Calculated properties

Formula & Space group & Case & measured & Functional & Remark & Average volume per atom [A^3/atom] \\
\hline
4H-silicon carbide & - & +1.5% (0001) biaxial strain & unstrained SiC (R3m): volume 10.33 Å³/atom (diffraction) & DFT (LDA) & - & 10 \\
FeCo$_{2}$Pt$_{4}$ & R-3m & - & - & EAM (force field) & - & 13 \\
β-LiAg & Pm-3m & - & volume 15.90 Å³/atom (diffraction) & PET-MAD-S 1.6 (machine-learned potential) & - & 16 \\
calcium magnesium nitride & P-3m1 & - & - & DFT-r2SCAN & - & 13 \\
NaY$_{3}$S$_{3}$TeSe & P-6 & - & - & PET-OMAD-S (machine-learned potential) & - & 37 \\
Mo$_{5}$Ag$_{2}$ & Fmmm & -2.25% (001) biaxial strain & - & PET-OMat-S (machine-learned potential) & - & 16 \\
PtFe & R-3m & -2% (0001) biaxial strain & unstrained PtFe (P4/mmm): volume 13.80 Å³/atom (diffraction) & MACE-MPA-0 (machine-learned potential) & not the ground state & 14 \\
Sc$_{3}$Al$_{2}$InN$_{6}$ & P1 & Cm ordered phase & - & DFT-r2SCAN & - & 11 \\
hcp molybdenum & - & under 6 GPa pressure & Mo (Im-3m) at ambient pressure: volume 15.58 Å³/atom (diffraction) & SevenNet-0 (machine-learned potential) & - & 16 \\
TiMo & Cmme & - & - & DFT (LDA) & - & 15 \\
Pt$_{2}$TeSe$_{3}$ & P2/m & +1% (001) biaxial strain & - & r2SCAN+D3(BJ) & - & 22 \\
NiAl$_{5}$ & C2/m & +3% (001) biaxial strain & - & EAM (force field) & - & 15 \\
Hf$_{2}$CS$_{2}$ & I4/mmm & - & - & PBE+D3(BJ) & - & 20 \\
GeSi$_{2}$O$_{6}$ & C2 & - & - & DFT-PBE & - & 14 \\
Pd$_{3}$CoB$_{4}$ & Pm & - & - & WC & - & 10 \\
InGa2AlP4 & P-4m2 & +1.5% uniaxial strain along [001] & - & GFN1-xTB (tight binding) & - & 23 \\
Nb$_{2}$P$_{5}$ & Pnma & +0.5% (001) biaxial strain & - & SevenNet-0 (machine-learned potential) & - & 16 \\
AuIn & P4/mmm & started as P4/mmm & - & DFT-PBE & - & 21 \\
rock-salt LaP & Fm-3m & +2.4% biaxial strain in the (001) plane & unstrained LaP (Fm-3m): volume 27.18 Å³/atom (diffraction) & RPBE & - & 30 \\
Th$_{2}$BiN$_{2}$ & I4/mmm & under 4 GPa pressure & Th2BiN2 (I4/mmm) at ambient pressure: volume 22.62 Å³/atom (diffraction) & SCAN & - & 22 \\
In$_{4}$Sb$_{3}$N & P-43m & - & - & DFT-PBE & - & 30 \\
Sn$_{4}$S$_{3}$Se$_{5}$ & Cm & - & - & PBE+D3(BJ) & - & 25 \\
wurtzite InP & P63mc & - & InP (F-43m): volume 25.03 Å³/atom (diffraction) & RPBE & - & 27 \\
AgCoSn & I4/mmm & - & - & DFT-PBEsol & - & 16 \\